DFT results

HSE gives Ni3Mo2O11Se (P-1) a calculated minimum direct band gap of 3.67 eV.
HSE gives Eu5P3O12Cl (P6_3/m) a calculated minimum direct band gap of 2.97 eV.
HSE gives Nb2SrO6 (P6_3/mcm) a calculated minimum direct band gap of 5.26 eV and a calculated energy gap including spin-orbit interaction of 5.23 eV. In the lab, Nb2SrO6 (P21/c) shows a band gap of 4.18 eV (powder, UV-vis diffuse reflectance absorption edge).
HSE predicts that RuS2 (Pnnm) has a calculated minimum direct band gap of 2.31 eV and a calculated energy gap including spin-orbit interaction of 1.73 eV. Measurements on RuS2 (Pa-3) find a smallest direct gap of 1.85 eV. Measurements on RuS2 (laurite, Pa-3) find a band gap of 1.4 eV (approximate value).
HSE gives Fr6BaCl8 (Fm-3m) a calculated minimum direct band gap of 5.71 eV, a calculated energy gap including spin-orbit interaction of 5.53 eV and a calculated lowest direct bandgap including spin-orbit interaction of 5.53 eV.
HSE predicts that K2Zn2MnTe4 (C2/m) has a calculated minimum direct band gap of 1.62 eV and a calculated energy gap including spin-orbit interaction of 1.62 eV.
HSE gives Ca3Ta2O8 (C2/c) a calculated minimum direct band gap of 5.90 eV, a calculated energy gap including spin-orbit interaction of 5.84 eV and a calculated lowest direct bandgap including spin-orbit interaction of 5.87 eV.
r²SCAN+rVV10 gives C14H12ClN3OS (P-1) a calculated minimum direct band gap of 2.49 eV.
r²SCAN+rVV10 predicts that Ag2NaK3Sb2 (Pm) has a calculated minimum direct band gap of 1.56 eV and a calculated energy gap including spin-orbit interaction of 1.20 eV.
HSE gives KCsSiOS2 (P-1) a calculated minimum direct band gap of 4.74 eV and a calculated energy gap including spin-orbit interaction of 4.51 eV.
HSE gives NbSbO4 (Pnna) a calculated minimum direct band gap of 3.74 eV, a calculated energy gap including spin-orbit interaction of 3.55 eV and a calculated lowest direct bandgap including spin-orbit interaction of 3.73 eV. Measurements on NbSbO4 (Pna21) find a band gap of 3.1 eV (powder, diffuse reflectance). Measurements on NbSbO4 (Pna21) find a band gap of 3.1 eV (powder).
HSE gives PuSeBr (Pmmn) a calculated minimum direct band gap of 2.58 eV.